Task: estimate the DFT (PBEsol) result for a (100) slab of BCaGeP (≈8-Å-thick layer with the outermost Ge substituted by Zr, indices in the ordered crystal's lattice basis).
Answer: ionisation energy 3.28 eV

Q: What does DFT (PBE) give for the (11-20) surface of WC-type TaC [P-6m2] (6.0 Å film) (remark: doubtful: it includes the strain energy of another functional's geometry)?
A: The γ_surf is 2.58 J/m^2.
In the lab, TaC (phase not stated) shows a mean surface energy of 1.29 J/m² (1373 K).

Task: estimate the DFT (LDA) result for the (10-10) face of 2H-AlN (film 10.8 angstroms in thickness).
Answer: electron affinity 3.14 eV
Experiment gives AlN (wurtzite, P63mc) an electron affinity of 1.9 eV (298 K).

Q: What does DFT (PBEsol) give for an O atom occupying a N lattice site (O_N) (site 2 of 2) in CN2NbZr2 [Imm2] (1 of 10 replaced) (remark: doubtful: it relaxed to a cell whose proportions differ from the given one's by over 8%)?
A: The energy of substitution is -1.46 eV.

Q: What does SevenNet-0 (machine-learned potential) give for C5Si3 [P3m1]?
A: The formation energy is 0.32 eV/atom.

Q: What does DFT (PBE) give for the (100) face of Co2GeSi [P2_1] (film 4.5 angstroms in thickness)?
A: The vacuum work function is 4.53 eV.

Task: estimate the DFT (PBEsol) result for a N atom occupying a C lattice site (N_C) (next to 1 Mo and 3 Si) in C2MoSi [P6_3mc] (with 25% nitrogen).
Answer: density of states N(E) averaged over approximately E_F ± 0.4 eV 0.492 states/eV per atom

Task: estimate the DFT (PBEsol) result for neutral Co on the Hf site (Co_Hf) in Co2HfSb2Ti [R3m] (24-atom supercell).
Answer: mean outward displacement of first-shell atoms from the defect site -0.029 angstrom and largest displacement magnitude among host-lattice atoms 0.048 angstrom

Q: What does RPBE give for MgCd3O4 [P-43m]?
A: The volume is 16.3 Å³ per atom.

Q: What does DFT (PBE) give for D88 Si3Ti5?
A: The density of states N(E) averaged over approximately E_F ± 0.4 eV is 0.718 states/eV per atom.

Q: What does DFT (LDA) give for the (0001) face of β-N4Si3 [P6_3/m] (film 5.8 angstroms in thickness) (remark: doubtful: it includes the strain energy of another functional's geometry)?
A: The γ_surf is 3.11 J/m^2.
As measured, N4Si3 (phase not stated) has a mean surface energy of 1.8 J/m² (clean powder surface).

Q: What does SevenNet-l3i5+D3(BJ) (machine-learned potential) give for Cl8TaY [P2]?
A: The volume is 28.2 Å³ per atom.

Task: estimate the rev-vdW-DF2 result for As substituting for Se (next to 3 Zr) in ZrMoSe2Te2 [P3m1] (1 in 8).
Answer: lattice parameter a 3.558 angstrom, lattice constant c 13.61 angstrom, average distance from the impurity site to the 3 nearest atoms 2.620 angstrom and per-atom volume change ΔV/V_0 -0.477 %

Q: What does DFT (PBEsol) give for an Al atom occupying a Ni lattice site (Al_Ni) in BaNiS2 [P4/nmm] (with 25% aluminum)?
A: The lattice parameter a is 4.403 angstrom, the lattice constant c is 8.810 angstrom, the average distance from the impurity site to the 5 nearest atoms is 2.348 angstrom and the per-atom volume change ΔV/V_0 is 3.523 %.

Q: What does rev-vdW-DF2 give for a Br atom occupying a Se lattice site (Br_Se) (next to 3 Ta) in Se4TaW [P-6m2] (1 of 16 replaced)?
A: The density of states N(E) averaged over approximately E_F ± 0.4 eV is 0.261 states/eV per atom.

Task: estimate the PET-MAD-S 1.6 (machine-learned potential) result for a neutral missing Ag atom (v_Ag) (next to 1 S and 5 Se) in Ag4Bi4SSe7 [R3m] (32-atom supercell, referenced to the pure elements).
Answer: ΔE_f 0.02 eV

Task: estimate the DFT (PBE) result for Ge3Si7 [Cm].
Answer: lattice parameter a 6.809 angstrom, lattice parameter b 3.933 angstrom and lattice constant c 16.17 angstrom

Task: estimate the PET-OMat-S (machine-learned potential) result for Li2PdH4 [I4/mmm] (remark: without LO-TO splitting).
Answer: highest phonon wavenumber at q = 0 (without LO–TO splitting) 1854 cm^-1

Task: estimate the DFT (PBE) result for the (110) surface of WMoN [P2/m] (7.4 Å film).
Answer: vacuum work function 4.04 eV

Q: What does DFT (LDA) give for a two-dimensional (2D) nanosheet of GeO [P4/nmm] (2-layer-thick film)?
A: The ionisation energy is 5.24 eV.

Task: estimate the DFT (PBE) result for B20 NiSi [P2_13].
Answer: volume 11.6 Å³ per atom
When NiSi (Pnma) is measured, the volume is 12.10 Å³/atom (diffraction).

Task: estimate the DFT (LDA) result for Cd2S3Zn [C2].
Answer: volume 22.2 Å³ per atom

Task: estimate the DFT (PBEsol) result for a neutral Cu vacancy in sulvanite Cu3NbS4 [P-43m] (32-atom cell).
Answer: mean outward displacement of first-shell atoms from the defect site 0.103 angstrom and largest displacement magnitude among host-lattice atoms 0.104 angstrom

Task: estimate the DFT (PBEsol) result for As2BiGa2In2Sb [Pm].
Answer: density ρ 6.051 g/cm^3, mean NN distance 2.559 angstrom, mean nearest-neighbour (NN) distance of bismuth for a coordination number of 4 2.747 angstrom and mean nearest-neighbour (NN) distance of antimony for a coordination number of 4 2.701 angstrom

Task: estimate the DFT (PBEsol) result for the (10-11) surface of MgAl2 [P-3m1] (10.1 Å film).
Answer: vacuum work function 3.87 eV

Task: estimate the DFT (PBE) result for the (11-20) face of CdHgSe3Zn [P3m1] (film 8.6 angstroms in thickness).
Answer: electron affinity 4.51 eV

Q: What does HSE06@PBE give for the (001) face of GeO4Si [C2] (film 19.0 angstroms in thickness)?
A: The theoretical band gap is 5.06 eV.

Task: estimate the DFT (PBEsol) result for AuCuTi2 [P4mm].
Answer: density of states N(E) averaged over approximately E_F ± 0.2 eV 0.555 states/eV per atom and ⟨v_F⟩ 3.901 10⁵ m/s

Task: estimate the DFT (PBEsol) result for a B atom occupying a Si lattice site (B_Si) (site 2 of 2) in Ge5Si3Sn2 [I-4m2] (1 of 9 replaced).
Answer: lattice parameter a 4.014 angstrom, lattice constant c 29.00 angstrom, average distance from the impurity site to the 4 nearest atoms 2.142 angstrom and per-atom volume change ΔV/V_0 -2.774 %

Q: What does DFT (LDA) give for Al9MoNbTaTi4 [Pmmm]?
A: The density ρ is 5.441 g/cm^3, the mean NN distance is 2.756 angstrom, the lattice parameter a is 5.533 angstrom, the lattice parameter b is 5.535 angstrom, the lattice constant c is 8.013 angstrom and the mean nearest-neighbour (NN) distance of niobium for a coordination number of 12 is 2.802 angstrom.

Q: What does DFT (r2SCAN) give for Al7Mo [Pm-3]?
A: The density of states N(E) averaged over approximately E_F ± 0.4 eV is 0.289 states/eV per atom.

Task: estimate the DFT (r2SCAN) result for Cr2Tl [I4/mmm].
Answer: density of states N(E) averaged over approximately E_F ± 0.4 eV 0.822 states/eV per atom